Ge3SiO8 (C2, no. 5), -1% biaxial strain in the (001) plane; GGA-PBEsol; cell volume per atom 14 Å³/atom
AuP2SbSe6 (C2, no. 5); PBE+D3(BJ); cell volume per atom 25 Å³/atom
Cs4CdAsP (R3m, no. 160); r2SCAN meta-GGA (remark: without LO-TO splitting); highest Γ-point phonon frequency 329 1/cm
InGaAlP3 (P3m1, no. 156), +2% biaxial strain in the (10-10) plane, other dimensions held; GGA-PBE; strain energy Es 9.146 meV atom⁻¹; half-trace of the in-plane stress tensor (compression negative) 3.140 GPa
Bi2MnFeO6 (R3, no. 146); SevenNet-l3i5 (machine-learned potential); cell volume per atom 13 Å³/atom
Mg3Cd (Pm-3m); PW91; electronic density of states near the Fermi level (within about 0.2 eV) 0.396 states/eV per atom; average band velocity magnitude at EF 11.04 10⁵ m/s
RbAg3O2 (P-3m1, no. 164); GGA-PBE; harmonic mean of the directional hole effective masses 0.778 m_0; C11 27.53 GPa; C12 16.39 GPa; C13 5.03 GPa; C33 9.95 GPa
MgI2 (magnesium iodide) (P63mc, no. 186); PBE+D3(BJ); cell volume per atom 34 Å³/atom; vs measured: MgI2 (P-3m1): volume = 34.18 Å³/atom (150 K, diffraction)